Computed values

trigonal Mg4BC (P-3m1), P-3m1 configuration, 100% heteroatomic pairs by PBEsol => heat of formation 0.1 eV per atom
monoclinic C5H14ClN3 (P21/c), pressurized to 8 GPa by HSE06+D3 => atomic volume 7 Å3/atom [experiment: C5H14ClN3 (P21/c) at ambient pressure: volume = 8.91 Å³/atom (120 K, diffraction)]
cubic YLiCs2I6 (Fm-3m), +1% [110] uniaxial strain by HSE06 => atomic volume 44 Å3/atom
tetragonal Cu3RuMg4 (P4/mmm) by r²SCAN => elastic stiffness constant C33 127.7 GPa, elastic stiffness constant C44 72.31 GPa, VRH Poisson's ratio 0.291, speed of sound (longitudinal, polycrystalline) 5.221 km s⁻¹, v_t (polycrystal) 2.836 km s⁻¹, elastic-constant Debye temperature T_D 381.9 K
brownmillerite Fe2Sr2O5 (Pbcm), -0.8% [010] uniaxial strain by r²SCAN => net spin moment 1.0 μB per atom
rhombohedral Bi3Se4 (R-3m) by optB86b-vdW (remark: doubtful: it includes the strain energy of another functional's geometry) => heat of formation -0.3 eV per atom [experiment: formation enthalpy = -204.5 kJ/mol (powder, 298 K, EMF of concentration cells)]
orthorhombic YMg5 (Cmmm) by HSE06 (remark: doubtful: it includes the strain energy of another functional's geometry) => heat of formation -0.1 eV per atom
orthorhombic barium chromate(VI) (Pnma) by HSE06 => energy at which optical absorption first reaches 10 per micrometre 4.253 eV, reflectivity at 589 nm 12.80 %, real refractive index (589 nm) 2.114, Im(ñ) at 589 nm 0.000, real refractive index (193 nm) 2.261, Im(ñ) at 193 nm 1.064 [experiment: refractive index = 1.96 (hashemite, at 589 nm, orthorhombic)]